Q: What does r2SCAN+rVV10 give for A15 PtTi$_{3}$(310) surface?
A: The specific surface energy is 2.5 J/m2.

Q: What does band alignment (HSE06, as a correction to r2SCAN) give for monoclinic W$_{2}$BiAgO$_{8}$(110) surface [C2/m]?
A: The limiting band-offset barrier for carriers from InP at the most stable face (HSE06) is 0.81 eV.

Task: estimate the RPBE result for tetragonal Cr$_{5}$W$_{4}$(110) surface [I4/mmm].
Answer: energy of hydrogen adsorption with the revised Perdew–Burke–Ernzerhof (RPBE) functional -0.78 eV, energy of nitrogen adsorption with the revised Perdew–Burke–Ernzerhof (RPBE) functional -2.05 eV and RPBE adsorption energy difference E$_{ads}$(H) − E$_{ads}$(N) 1.27 eV

Task: estimate the r2SCAN+U result for orthorhombic VO$_{5}$S(011) surface.
Answer: specific surface energy 0.6 J/m2

Task: estimate the DFT-r2SCAN result for tetragonal Pd$_{5}$Fe$_{4}$(301) surface [I4/mmm].
Answer: vacuum work function 4.7 eV

Q: What does DFT-r2SCAN give for orthorhombic Pt$_{3}$Sc$_{2}$Sr [Pnma]?
A: The formation enthalpy is -1.1 eV per atom.

Task: estimate the DD-RSH-CAM, as a correction to r2SCAN result for orthorhombic BeSiN$_{2}$(010) surface [Pna2$_{1}$].
Answer: DD-RSH-CAM electron affinity 0.62 eV and ionisation energy of the most stable surface (DD-RSH-CAM) 8.11 eV

Task: estimate the DFT-PBEsol result for orthorhombic Ni$_{3}$B(120) surface [Pnma] (no spin).
Answer: vacuum work function 4.9 eV

Q: What does DFT-r2SCAN give for monoclinic Ru$_{3}$NiAs$_{6}$P$_{2}$ [P2/m]?
A: The volume per atom is 16 Å³ per atom.

Task: estimate the r2SCANh result for orthorhombic AuAgSe [Cmcm].
Answer: theoretical minimum direct band gap 1.27 eV, ρ 8.88 g cm⁻³ and formation energy ΔE$_{cp}$ relative to the most competing phases 11 meV atom⁻¹

Q: What does DFT-r2SCAN give for fcc Nd [Fm$\bar{3}$m]?
A: The volume per atom is 35 Å³ per atom.
When Nd (P63/mmc) is measured, the volume is 34.18 Å³/atom (diffraction).

Task: estimate the DFT-r2SCAN result for orthorhombic BaGeO$_{3}$ [P2$_{1}$2$_{1}$2$_{1}$].
Answer: ε$_{∞}$ (r2SCAN) 3.05